{"formula": "InNi2Ti2P", "sg": "R3m", "xc": "DFT (LDA)", "formation energy [eV/atom]": -0.62}
{"formula": "HfV5CN5", "sg": "P3m1", "case": "-2.4% biaxial strain in the (0001) plane", "xc": "GFN1-xTB (tight binding)", "remark": "doubtful: it relaxed to a cell whose proportions differ from the given one's by over 8%", "volume [Å³/atom]": 8.6}
{"formula": "rock-salt LaSb", "xc": "DFT-PBE", "volume [Å³/atom]": 35.1, "measured": "volume = 34.35 Å³/atom (diffraction)"}
{"formula": "ordered Si0.5Ge0.5", "sg": "P3m1", "xc": "DFT-PBE", "volume [Å³/atom]": 22.1}
{"formula": "Cd2SSe", "sg": "P3m1", "case": "+1% biaxial strain in the (0001) plane", "xc": "Stillinger-Weber (force field)", "energy relative to the unstrained cell [meV/atom]": 2.020, "mean in-plane stress, positive in tension [GPa]": 1.216}
{"formula": "rhombohedral InSe", "xc": "DFT (LDA)", "volume [Å³/atom]": 28.2}
{"formula": "Al4HgNiMn2", "sg": "Pmmm", "case": "on the lattice of Mn2NiZnAl4", "xc": "DFT-r2SCAN", "net magnetic moment [μB/atom]": 0.66}
{"formula": "Hf4TaC2N3", "sg": "R-3m", "xc": "DFT-PBEsol", "volume [Å³/atom]": 11.4}
{"formula": "HfSi2N4", "sg": "P2_1/m", "xc": "HSE06@PBE", "theoretical smallest direct gap [eV]": 3.680}
{"formula": "ZnMg2O3", "sg": "P-3m1", "case": "+1% biaxial strain in the (0001) plane", "xc": "revTPSS", "volume [Å³/atom]": 9.7}
{"formula": "BaSrAl7Ge", "sg": "P4mm", "xc": "PET-OMat-S (machine-learned potential)", "elastic constant C44 [GPa]": 22.31}
{"formula": "2H-GaSb", "xc": "DFT-PBE", "lattice constant a [Å]": 4.381, "lattice constant c [Å]": 7.220, "density [g/cm³]": 5.300, "mean distance to the nearest neighbour [Å]": 2.688, "measured": "GaSb (sphalerite, F-43m): density = 5.619 g/cm³"}